DFT results

Crystal, Symmetry, System, observed, Method, V/N [Å³ per atom]
Co2FeNiS6, R3, +0.75% uniaxial strain along [0001], -, SevenNet-l3i5 (machine-learned potential), 14.2
trigonal Co6 Ge4 Pt1, P3m1, -, -, SevenNet-0 (machine-learned potential), 13.4
triclinic Hf1 S2 Se1 Te3 Zr2, P1, "31% unlike-species pairs, Cm ordering", -, rVV10, 28.5
tetragonal Bi1 Gd4 N4 Sb1, P4/mmm, -, -, GGA-PBEsol, 20.5
monoclinic As2 Ba3 In2 P2, Cm, -, -, HSE, 31.1
orthorhombic Co2 Pb1 Sn3, Fmm2, -, -, HSE12, 18.1
tetragonal Bi1 Ir1 Ni1 Sb1 Sr1, P4/nmm, -, -, GGA-PBEsol, 21.5
cubic F1 Mg6 N1 Si2, Fm-3m, -, -, WC, 15.9
BaPt, P63/mmc, -, "volume 30.01 Å³/atom (293 K, diffraction)", WC, 29.4
orthorhombic Ir2 Te2 Y7, Imm2, biaxially strained by +0.5% in the (010) plane, -, r²SCAN, 27.2
rhombohedral Hf2 Se6 Ti1, R-3, -, -, HSE06+D3, 24.4
trigonal Ga2 N3 P3 Sb4, P3m1, -, -, GAM, 22.4